Simulation summary

[DFT (r2SCAN)] Pd23FeSb12Te12 (No. 146): heat of formation = -0.4 eV per atom
[DFT (r2SCAN)] ZrHf4C4 (No. 2): magnetic moment per atom = 0.0 μB per atom
[r2SCAN+rVV10] In2TeS4 (I4/m): K_0 = 27 GPa
[DFT (r2SCAN)] Bi4Mn3ScO12 (C2) (remark: the magnetic order is undecided): magnetic moment per atom = 0.6 μB per atom
[DFT (LDA)] GaSbO4 (No. 65): K_0 = 214 GPa
[DFT (r2SCAN)] Ni5B2(30-1) (No. 15), spin-unpolarized: vacuum work function = 5.0 eV
[hybrid DFT (HSE06)] β-TiLi2O3: heat of formation = -2.8 eV per atom; vs experiment: formation enthalpy -1670.7 kJ/mol (298.15 K)
[DFT (r2SCAN)] Ti2Ba2O5(101) (No. 123): surface energy γ = 1.0 J m-2
[DFT (r2SCAN)] BaCaZr2O6 (Imm2): magnetic moment per atom = 0.0 μB per atom
[DFT (r2SCAN)] Ni4Ca3Si4 (No. 71): heat of formation = -0.6 eV per atom
[hybrid DFT (HSE06)] Lu2O2S (No. 164): computed minimum direct band gap = 4.25 eV, computed E_g^SOC = 4.12 eV; vs experiment: optical gap 4.48 eV (at an unstated temperature, by diffuse reflectance, on a powder)
[DFT (r2SCAN)] NiCo3 (No. 194), interstitial B atom: binding energy (BE) of one additional B atom = -0.93 eV, partial atomic volume of a single added B atom = 9.2 Å³, ΔM_tot of the cell on adding one B atom = 0.55 μ_B